Calculated properties

r2SCAN+rVV10 predicts that Ge3SiS8 (P-4m2) (temperature: 300) has a lattice thermal conductivity in its best direction at 300 K by the Boltzmann equation in r2SCAN of 37.98 W/(m K), a mean lattice thermal conductivity with one isotope of each element at 300 K by the Boltzmann equation in r2SCAN of 26.87 W/(m K), a share of the heat-carrying phonons' scattering that is by four-phonon collisions at 300 K by the Boltzmann equation in r2SCAN of 8.0 %, a free path beyond which half of the heat is carried at 300 K by the Boltzmann equation in r2SCAN of 48.6 nm, a lattice thermal conductivity along a at 300 K by the Boltzmann equation in r2SCAN of 37.98 W/(m K) and a lattice thermal conductivity along b at 300 K by the Boltzmann equation in r2SCAN of 37.98 W/(m K).

Boltzmann equation in the hybrid HSE06, with Ga's mass set to 100 predicts that GaZnON (R3m, no. 160) (temperature: 300, grain: 20, mass of: Ga, mass: 100.0) has a mean lattice thermal conductivity in grains of 20 nm at 300 K by the Boltzmann equation in HSE06, with one element's mass changed of 11.17 W/(m K).

the Boltzmann equation for a metal (r2SCAN, scaled by Ziman's formula, with PBEsol's spin-orbit correction) gives Ra2N (R-3m, no. 166) (spin-orbit: if heavy) a phonon-limited resistivity at 77 K by Ziman's formula in r2SCAN, with any correction for spin-orbit coupling of 8.14 μΩ cm.

r2SCAN+U gives stranskiite (CuZn2As2O8) a volume of 12.0 Å³/atom. Experiment gives it a volume of 12.06 Å³/atom (diffraction).